Crystal; Space group; System; Method; Remark; Result; observed
Mn-In compound MnIn₁₂; Im3̄, #204; under an applied pressure of 3 GPa; r2SCAN meta-GGA; -; magnetic moment 0.3 μB/atom; -
YFe2Sn2; I4/mmm; on the lattice of YPd2Sn2; SCAN; -; magnetic moment 1.1 μB/atom; -
Ag5Zn4; I4/mmm; -; r2SCAN meta-GGA; -; formation energy 0.0 eV/atom; -
2H-CuAlO2; P63/mmc; +1.5% biaxial strain in the (10-10) plane; SevenNet-0 (machine-learned potential); -; volume 10 Å³/atom; unstrained CuAlO2 (P63/mmc): volume = 9.99 Å³/atom (diffraction)
rock-salt ZrN; Fm3̄m, #225; -; r2SCAN meta-GGA; -; bulk modulus 264 GPa; bulk modulus = 216 GPa (single crystal, from measured single-crystal elastic constants)
CoIn2S4; I-4; -; MACE-MPA-0 (machine-learned potential); -; volume 25 Å³/atom; -
anti-CdCl2-type Cs2O; R-3m; +3% biaxial strain in the (0001) plane, other dimensions held; PET-OMat-S (machine-learned potential); -; "energy relative to the unstrained cell 4.841 meV/atom; mean in-plane stress, positive in tension 0.692 GPa"; -
copper cobalt tin selenide CuCoSnSe₄; Imma, #74; biaxial ε_∥ = +3%, (001) plane; HSEsol; -; calculated smallest direct gap 0.851 eV; -
Au₂AlBSe₄; I4̄, #82; -; PBEsol+D3; doubtful; hole mass (harmonic mean over directions) 0.181 m_e; -
Mo-Ir-Rh-Ni compound Mo₄IrRhNi₂; P4/mmm, #123; -; PET-OMat-S (machine-learned potential); -; lowest optical phonon at the zone centre (negative if imaginary) 117.5 cm⁻¹; -
beryllium cadmium zinc sulfide BeCd₃Zn₆S₁₀; Pm, #6; -; HSE06 hybrid DFT; -; volume 21 Å³/atom; -
iron mercury oxide FeHgO; C2/m, #12; collinear AFM, moments changing sign from one (010) plane to the next; vdW-DF-C09; doubtful: the cells may differ in a second way, such as a distortion that only some of them made, so their differences needn't come from the stated change; density of states within about 0.2 eV of the Fermi level 0.895 states/eV per atom; -